According to r²SCAN, Y2Ag2Sn (space group P2/m) has a lattice constant a of 4.525 Å, a lattice constant b of 3.586 Å, a lattice constant c of 7.637 Å, a density of 7.188 g/cm³, a mean distance to the nearest neighbour of 2.905 Å and a mean distance from Ag to its 9 nearest neighbours of 3.009 Å. According to LDA, MgHfIrAl (space group F-43m) has an onset of strong absorption (10 per μm) of 1.670 eV, a reflectance at 589 nm of 47.15 %, a refractive index at 589 nm of 4.964, an extinction coefficient at 589 nm of 1.415, a refractive index at 193 nm of 1.541 and an extinction coefficient at 193 nm of 2.800. According to evGW@r2SCAN, K₂TeBr₆ (space group #87) has a computed band gap of 4.2 eV. Measurements on K2TeBr6 (P21/c) find an optical gap of 2.17 eV (optical). At the WC level, AlVO₄ (space group #12) (remark: doubtful: it includes the strain energy of another functional's geometry) shows a formation energy of -2.7 eV per atom. At the r2SCAN+SOC level, ZrMo₂AlN₄ (space group #156) shows a formation energy of -0.7 eV per atom. At the LDA level, In₂AlGaP₂Sb₂ (space group #6) shows a computed band gap of 0.0 eV. At the r²SCAN level, Ga₇P₃N₂Sb₂ (space group #160) shows a volume of 20 Å³ per atom. At the PBEsol+DMFT level, Rb2PdCuF6 (space group Fm-3m) shows a largest lasting moment of a d shell in the paramagnet of 1.829 μB and a largest instantaneous moment of a d shell of 1.871 μB.